Compound; Symmetry; System; observed; Method; Remark; Result
rhombohedral ordered PbS0.75Se0.25; R-3m; substitutional phosphorus on the selenium site, 1 of 4 replaced; -; PBEsol; -; "length of lattice vector a 4.178 Å; c lattice constant 41.06 Å; average distance from the dopant site to its 6 nearest neighbors 2.895 Å; volumetric strain based on volume per atom -1.462 %"
orthorhombic CdP2; -; substitutional germanium on the phosphorus site (site 2 of 2), 1 of 16 replaced; -; r2SCAN; -; "length of lattice vector a 9.989 Å; unit-cell edge length b 5.442 Å; c lattice constant 5.230 Å; average distance from the dopant site to its 2 nearest neighbors 2.307 Å; volumetric strain based on volume per atom 1.312 %"
orthorhombic Co3Pd; Imm2; -; -; PBEsol; -; "length of lattice vector a 2.576 Å; unit-cell edge length b 8.209 Å; c lattice constant 4.402 Å; density ρ 10.10 g/cm³; average nearest-neighbor distance ⟨d_NN⟩ 2.485 Å; separation of the closest pair of atoms 2.475 Å"
CoNiSi4; R-3m; Ge substituting for Si (4-fold site), 25% Ge; -; r2SCAN; -; "length of lattice vector a 3.812 Å; c lattice constant 18.80 Å; average distance from the dopant site to its 4 nearest neighbors 2.358 Å; volumetric strain based on volume per atom 4.005 %"
orthorhombic BaPbS2O8; Pmc2_1; -; -; PBE; -; "length of lattice vector a 5.581 Å; unit-cell edge length b 7.239 Å; c lattice constant 8.840 Å"
cubic ZnZrF6; -; substitutional oxygen on the fluorine site, O doping level: 4.17%; -; r2SCAN; -; "length of lattice vector a 8.065 Å; average distance from the dopant site to its 2 nearest neighbors 2.017 Å; volumetric strain based on volume per atom 0.387 %"
monoclinic K2HfF6; C2/c; -; a = 6.592, b = 11.485, c = 6.91 Å (diffraction, on the paper's own axes), density = 4.76 g/cm³; PBEsol; -; "length of lattice vector a 6.538 Å; unit-cell edge length b 11.40 Å; c lattice constant 6.868 Å; density ρ 4.808 g/cm³; average nearest-neighbor distance ⟨d_NN⟩ 2.209 Å; β angle of the conventional unit cell 90.43 deg"
costibite (CoSbS); -; -; a = 3.608, b = 4.873, c = 5.852 Å (diffraction, on the paper's own axes), density = 6.89 g/cm³ (costibite, calculated from X-ray cell); PBEsol; -; "length of lattice vector a 3.580 Å; unit-cell edge length b 4.788 Å; c lattice constant 5.754 Å; density ρ 7.165 g/cm³; average nearest-neighbor distance ⟨d_NN⟩ 2.313 Å; separation of the closest pair of atoms 2.241 Å"
hexagonal YbC6; P6_3/mmc; -; a = 4.32, c = 9.207 Å (powder X-ray diffraction); PBEsol; -; "length of lattice vector a 4.324 Å; c lattice constant 8.722 Å"
monoclinic Cd2As3I; C2/c; substitutional tellurium on the iodine site, 1 of 6 replaced; -; PBEsol; -; "length of lattice vector a 8.389 Å; unit-cell edge length b 9.635 Å; c lattice constant 7.861 Å; average distance from the dopant site to its 2 nearest neighbors 2.847 Å; volumetric strain based on volume per atom -1.333 %"
C15 ZrFe2; Fd-3m; substitutional molybdenum on the iron site, 1 of 16 replaced; -; PBEsol; -; "length of lattice vector a 6.956 Å; average distance from the dopant site to its 6 nearest neighbors 2.494 Å; volumetric strain based on volume per atom 1.545 %"
cubic BaTaO3; Pm-3m; substitutional niobium on the tantalum site, Nb doping level: 12.5%; -; r2SCAN; -; "length of lattice vector a 4.097 Å; average distance from the dopant site to its 6 nearest neighbors 2.083 Å; volumetric strain based on volume per atom 0.132 %"
orthorhombic ordered Cd0.5Zn0.5Te; Pmm2; substitutional chlorine on the tellurium site (site 4 of 6), Cl doping level: 16.7%; -; PBE; -; "length of lattice vector a 4.579 Å; unit-cell edge length b 4.624 Å; c lattice constant 18.47 Å; average distance from the dopant site to its 4 nearest neighbors 2.636 Å; volumetric strain based on volume per atom -0.563 %"
orthorhombic Ba2FeNbO6; Pmm2; -; -; PBE; not the ground state; "length of lattice vector a 4.027 Å; unit-cell edge length b 8.425 Å; c lattice constant 4.027 Å; density ρ 6.314 g/cm³; average nearest-neighbor distance ⟨d_NN⟩ 2.156 Å; average nearest-neighbor distance around Fe (CN = 6) 2.088 Å"
tetragonal NiFe; P4mm; substitutional aluminum on the iron site (site 1 of 4), Al doping level: 12.5%; -; PBE; -; "length of lattice vector a 2.526 Å; c lattice constant 14.27 Å; average distance from the dopant site to its 12 nearest neighbors 2.543 Å; volumetric strain based on volume per atom 0.725 %"
bcc Fe; -; -; a = 2.866 Å (α, cI2, 298 K), density = 7.87 g/cm³ (α, bcc, 298 K); PBE; -; "length of lattice vector a 2.831 Å; density ρ 8.172 g/cm³; average nearest-neighbor distance ⟨d_NN⟩ 2.452 Å; average nearest-neighbor distance around Fe (CN = 8) 2.452 Å"
hexagonal Ti2NBr; P-6m2; -1% biaxial strain in the (0001) plane, indexed on the ordered cell; -; PBEsol; -; "length of lattice vector a 3.035 Å; c lattice constant 6.491 Å"
L11 NiCu; R-3m; -; -; PBE; -; "length of lattice vector a 2.510 Å; c lattice constant 12.40 Å; density ρ 8.998 g/cm³; average nearest-neighbor distance ⟨d_NN⟩ 2.510 Å; separation of the closest pair of atoms 2.510 Å"
trigonal BaMg2Bi2; P-3m1; substitutional indium on the magnesium site, doped with 8.33% indium and biaxially strained by +1.5% in the (0001) plane; -; PBE; -; "length of lattice vector a 4.993 Å; c lattice constant 8.274 Å; average distance from the dopant site to its 4 nearest neighbors 3.086 Å; volumetric strain based on volume per atom 0.155 %"
MnSi2O5; C2/c; -; a = 6.332, b = 8.161, c = 6.583 Å (single crystal, 293 K, single-crystal X-ray diffraction, on the paper's own axes); PBEsol; -; "length of lattice vector a 6.470 Å; unit-cell edge length b 8.092 Å; c lattice constant 6.636 Å"
monoclinic PbCdBr4; P2/m; -; -; rev-vdW-DF2; -; "length of lattice vector a 6.261 Å; unit-cell edge length b 4.156 Å; c lattice constant 7.408 Å"
monoclinic Li6LaYBi4; P2/m; substitutional germanium on the bismuth site (next to 2 La, 7 Li and 1 Y), 1 of 8 replaced; -; PBE; -; "length of lattice vector a 7.367 Å; unit-cell edge length b 4.664 Å; c lattice constant 8.065 Å; average distance from the dopant site to its 10 nearest neighbors 3.004 Å; volumetric strain based on volume per atom -2.581 %"
HfSnTe2Se2; -; two-dimensional (2D) nanosheet; -; PBE; -; "length of lattice vector a 3.869 Å; unit-cell edge length b 7.034 Å; average nearest-neighbor distance ⟨d_NN⟩ 2.757 Å; vertical height h between the lowest and highest atoms 3.417 Å; average nearest-neighbor distance around Te (CN = 3) 2.964 Å"
monoclinic ordered SnS0.5Se1.5; Pc; substitutional antimony on the tin site (next to 2 S and 4 Se), Sb doping level: 25%; -; r2SCAN+D3(BJ); -; "length of lattice vector a 6.193 Å; unit-cell edge length b 7.596 Å; c lattice constant 6.573 Å; average distance from the dopant site to its 6 nearest neighbors 2.723 Å; volumetric strain based on volume per atom 1.050 %"
rhombohedral KYS2; R-3m; -; a = 4.022, c = 21.856 Å (NaFeO2 type); PBE; -; "length of lattice vector a 4.051 Å; c lattice constant 22.09 Å"
hexagonal AcN; P6_3mc; substitutional carbon on the nitrogen site, 1 of 24 replaced; -; r2SCAN; -; "length of lattice vector a 4.297 Å; c lattice constant 6.241 Å; average distance from the dopant site to its 4 nearest neighbors 2.618 Å; volumetric strain based on volume per atom -0.015 %"
orthorhombic SrSc2ZrO6; Pmc2_1; -; -; PBEsol; -; "length of lattice vector a 8.067 Å; unit-cell edge length b 5.332 Å; c lattice constant 5.595 Å"
rhombohedral ordered ZnS0.5Se0.5; R3m; -; -; PBE; -; "length of lattice vector a 3.947 Å; c lattice constant 19.36 Å; density ρ 4.611 g/cm³; average nearest-neighbor distance ⟨d_NN⟩ 2.387 Å; separation of the closest pair of atoms 2.354 Å"
α-SnO; P4/nmm; -; a = 3.849, c = 4.894 Å (296 K, diffraction); PBE+D3(BJ); -; "length of lattice vector a 3.837 Å; c lattice constant 4.741 Å"
ordered Hf0.5Zr0.5Se2; -; two-dimensional (2D) nanosheet; -; r2SCAN; -; "length of lattice vector a 6.560 Å; unit-cell edge length b 7.581 Å; vertical height h between the lowest and highest atoms 3.117 Å"
orthorhombic ordered Ge0.875Si0.125; Pmn2_1; substitutional antimony on the silicon site, 1 of 4 replaced; -; r2SCAN; -; "length of lattice vector a 4.034 Å; unit-cell edge length b 13.15 Å; c lattice constant 6.949 Å; average distance from the dopant site to its 4 nearest neighbors 2.642 Å; volumetric strain based on volume per atom 2.821 %"
H-phase Ti2AlN; -; substitutional tungsten on the titanium site, 1 of 16 replaced; -; PBEsol; -; "length of lattice vector a 2.956 Å; c lattice constant 13.55 Å; average distance from the dopant site to its 3 nearest neighbors 2.114 Å; volumetric strain based on volume per atom -0.395 %"